Formula, Symmetry, Case, lab value, Method, Remark, top zone-centre optical mode [cm⁻¹]
Hf3Se2, I4/mmm, +0.5% uniaxial strain along [110], -, r²SCAN+D3(BJ), without LO-TO splitting, 200
CdS2Sn, P4/mmm, -, -, HSE06, without LO-TO splitting, 181
SnSi2Ge3, Cm, -2% biaxial strain in the (001) plane, -, r2SCAN, without LO-TO splitting, 483
Cl2GaI, C2/m, 1.5 GPa, -, PET-OMat-S+D3(BJ) (machine-learned potential), without LO-TO splitting, 401
NiPd2Sn, P4/mmm, -, -, MACE-MPA-0 (machine-learned potential), without LO-TO splitting, 200
BaMgTe2, R3m, -, -, MACE-MPA-0 (machine-learned potential), without LO-TO splitting, 213
As2Nb, C2/m, +1% equibiaxial strain in (001), "unstrained As2Nb (monoclinic, C2/m): highest zone-centre phonon = 300 cm⁻¹ (single crystal, 10 K, polarized Raman scattering)", PET-OMat-S+D3(BJ) (machine-learned potential), without LO-TO splitting, 272
AgO4TaTl2, Cm, -, -, r2SCAN, without LO-TO splitting, 829
GaPSi, R3m, -, -, r2SCAN, without LO-TO splitting, 509
Cl4CsInK2, P2/m, -, -, PBEsol, without LO-TO splitting, 154
BaSrTe2, R-3m, "+3% [11-20] uniaxial strain, lateral dimensions fixed", -, r2SCAN, without LO-TO splitting, 128
zincblende InN, -, +0.8% equibiaxial strain in (001), "InN (F-43m): highest zone-centre phonon = 457 cm⁻¹ (film, Raman scattering)", PBEsol, without LO-TO splitting, 451
GaAlAs2, Pmm2, -, -, PBEsol, without LO-TO splitting, 368
D022 Al3V, I4/mmm, sheared by +2.25% between the [100] and [001] axes, -, HSE06, without LO-TO splitting, 400
Ge2HfTa2Zr, I4mm, -, -, PBEsol, without LO-TO splitting, 243
BaMgOS, P6_3mc, -, -, PBEsol, without LO-TO splitting, 634
Al4InN5, Imm2, -3% equibiaxial strain in (001), -, r2SCAN, without LO-TO splitting, 827
GaAlWO6, P-31c, -, -, r²SCAN+D3(BJ), without LO-TO splitting, 840
BaMg2Sb2, I4/mmm, -, -, PBEsol, without LO-TO splitting, 261
Ag5BiF8, C2/m, -, -, r2SCAN, without LO-TO splitting, 405
hcp Ni, P63/mmc, -, -, PET-OMat-S (machine-learned potential), without LO-TO splitting, 292
Al4TaY, F-43m, -, -, PBEsol, without LO-TO splitting, 480
Ga4PAs2Sb, P-4m2, -, -, PET-OMAD-S (machine-learned potential), without LO-TO splitting, 331
CuO, P42/mmc, +4.5% biaxial strain in the (100) plane, "unstrained CuO (monoclinic (tenorite), C2/c): highest zone-centre phonon = 625 cm⁻¹ (powder, 300 K, Raman spectroscopy)", optB88-vdW, without LO-TO splitting, 450